DFT results

1. Si$_5$Ge$_4$Sn in Imm2, substitutional C impurity at the Ge site (next to 4 Ge), substitution level 1/20: PBE0@PBE calculated widest gap near the Fermi level 1.164 eV, calculated gap between filled and empty levels 1.164 eV
2. InAlPAs in R3m: HSE06@PBE calculated widest gap near the Fermi level 1.980 eV, calculated gap between filled and empty levels 1.980 eV
3. Al$_2$AsSb in R3m, substitutional Si impurity at the Sb site, 6.25% Si doping: DFT-r2SCAN calculated widest gap near the Fermi level 0.911 eV, calculated gap between filled and empty levels 0.000 eV
4. Mo$_2$S$_3$Se in Pmn2$_1$: r2SCAN+rVV10 calculated widest gap near the Fermi level 0.853 eV, calculated gap between filled and empty levels 0.853 eV; vs observed: Mo2S3Se (alloy, P63/mmc): optical gap 1.79 eV (1 layer, photoluminescence)
5. Li$_3$BS$_3$ in Pnma: PBEsol+D3(BJ) calculated widest gap near the Fermi level 2.927 eV, calculated gap between filled and empty levels 2.927 eV
6. Si2GeN4 in P1, neutral N vacancy (site 9 of 16), 28-atom cell: WC (remark: doubtful) calculated widest gap near the Fermi level 0.853 eV
7. TiO$_2$ in Fd$\bar{3}$m, neutral Ti-site vacancy, 24-atom host supercell: r2SCANh calculated widest gap near the Fermi level 3.158 eV, calculated gap between filled and empty levels 0.000 eV, net spin moment of the cell 4 μB, largest spin moment on one atom 0.801 μB; vs observed: undoped TiO2 (phase not stated): band gap 3.0 eV (298 K)
8. BaTiO3 in Cmm2, neutral O vacancy (5-fold site), under +2.4% of biaxial strain in the (110) plane, 40-atom cell: DFT-HSE06 (remark: doubtful: the moment doesn't fit the electron count, so bands are partly filled on this k-mesh) calculated widest gap near the Fermi level 2.547 eV, calculated gap between filled and empty levels 0.000 eV, net spin moment of the cell 0.500 μB, largest spin moment on one atom 0.121 μB; vs observed: undoped BaTiO3 (perovskite, P4mm): band gap 3.3 eV (approximate)
9. ReO3-type WO$_3$: DFT-HSE06 calculated widest gap near the Fermi level 1.443 eV, calculated gap between filled and empty levels 1.443 eV; vs observed: WO3 (P21/c): band gap 2.6 eV (bulk)
10. GaAl$_5$P$_3$As$_3$ in P3m1: DFT-PBEsol calculated widest gap near the Fermi level 1.091 eV, calculated gap between filled and empty levels 1.091 eV
11. CdZnAl$_4$O$_8$ in Cm: HSE06+D3(BJ) calculated widest gap near the Fermi level 3.681 eV, calculated gap between filled and empty levels 3.681 eV
12. SnGe$_3$Si$_2$N$_8$ in R3m, substitutional Sb impurity at the Si site (6-fold site), substitution level 1/4: mBJ calculated widest gap near the Fermi level 3.052 eV, calculated gap between filled and empty levels 0.000 eV
13. Sb$_2$Se$_2$Te, nanosheet, +1.5% in-plane biaxial strain: HSEsol calculated widest gap near the Fermi level 0.953 eV, calculated gap between filled and empty levels 0.953 eV
14. W$_2$SSe$_2$Te in P3m1, substitutional P impurity at the Se site (site 2 of 2), 5.56% P doping: r2SCAN0 (remark: doubtful) calculated widest gap near the Fermi level 1.240 eV, calculated gap between filled and empty levels 1.240 eV
15. ZrSiC$_2$ in R3m, neutral Zr antisite on the Si site, 28-atom host supercell: DFT-HSE06 calculated widest gap near the Fermi level 1.509 eV, calculated gap between filled and empty levels 1.509 eV
16. SnGeSiN$_4$ in P2$_1$/m: DFT-PBE calculated widest gap near the Fermi level 1.530 eV, calculated gap between filled and empty levels 1.530 eV
17. Mg$_2$VBr$_6$ in P$\bar{3}$1m, substitutional Se impurity at the Br site, 16.7% Se doping: DFT-HSE06 (remark: doubtful) calculated widest gap near the Fermi level 1.653 eV
18. WSeTe, sheet: DFT-PBE calculated widest gap near the Fermi level 1.364 eV, calculated gap between filled and empty levels 1.364 eV
19. Sc$_3$InN$_4$ in Cmmm, substitutional C impurity at the N site (next to 1 In and 5 Sc), 12.5% C doping: DFT-PBEsol calculated widest gap near the Fermi level 0.277 eV, calculated gap between filled and empty levels 0.000 eV
20. MgZn$_3$O$_4$ in P3m1, substitutional Al impurity at the Zn site (site 3 of 3), substitution level 1/12: DFT-PBE calculated widest gap near the Fermi level 1.088 eV, calculated gap between filled and empty levels 0.000 eV; vs observed: MgZn3O4 (alloy, P63mc): band gap 3.83 eV (film, optical absorption)
21. KTaO3 in Pm-3m, neutral Ta vacancy, 35-atom cell: DFT-PBEsol calculated widest gap near the Fermi level 2.722 eV, calculated gap between filled and empty levels 0.000 eV; vs observed: undoped KTaO3 (Pm-3m): band gap 3.4 eV
22. GeSiC2 in P-4m2, Ga substituting for Ge, 1 in 8: DFT-r2SCAN calculated widest gap near the Fermi level 1.726 eV, calculated gap between filled and empty levels 0.000 eV
23. Mg$_5$Cd$_2$O$_7$ in C2/m, neutral O-site vacancy (site 4 of 4), 42-atom host supercell: DFT-PBEsol calculated widest gap near the Fermi level 2.020 eV, calculated gap between filled and empty levels 2.020 eV
24. Ge$_5$SiN$_8$ in Pm: r2SCANh calculated widest gap near the Fermi level 3.836 eV, calculated gap between filled and empty levels 3.836 eV
25. GeSiO$_4$ in P$\bar{4}$2$_1$m, neutral O self-interstitial, 24-atom host supercell: DFT (LDA) calculated widest gap near the Fermi level 2.893 eV, calculated gap between filled and empty levels 2.893 eV
26. Ga$_2$AlAs$_3$ in P2: DFT-PBE calculated widest gap near the Fermi level 0.637 eV, calculated gap between filled and empty levels 0.637 eV
27. elpasolite Cs$_2$LiLuCl$_6$, substitutional Ce impurity at the Lu site, substitution level 1/4: SCAN calculated widest gap near the Fermi level 3.410 eV, calculated gap between filled and empty levels 0.325 eV
28. Sr$_4$Se$_3$S in Pm$\bar{3}$m: PBE0@PBE calculated widest gap near the Fermi level 3.932 eV, calculated gap between filled and empty levels 3.932 eV
29. tetragonal SrHfO$_3$ in I4/mcm, substitutional Pb impurity at the Sr site, substitution level 1/8: DFT-r2SCAN calculated widest gap near the Fermi level 4.603 eV, calculated gap between filled and empty levels 4.603 eV; vs observed: undoped SrHfO3 (cubic perovskite, Pm-3m): band gap 6.1 eV
30. Cd2SSe in R-3m, As substituting for S, 1 in 7: mBJ calculated widest gap near the Fermi level 0.525 eV, calculated gap between filled and empty levels 0.000 eV
31. Mo$_4$Se$_5$S$_3$ in Cm, neutral S-site vacancy (site 3 of 3), 24-atom host supercell: HSE06@PBE calculated widest gap near the Fermi level 0.733 eV, calculated gap between filled and empty levels 0.733 eV
32. CdHg$_5$Te$_6$ in P1: DFT-PBEsol calculated widest gap near the Fermi level 0.327 eV, calculated gap between filled and empty levels 0.327 eV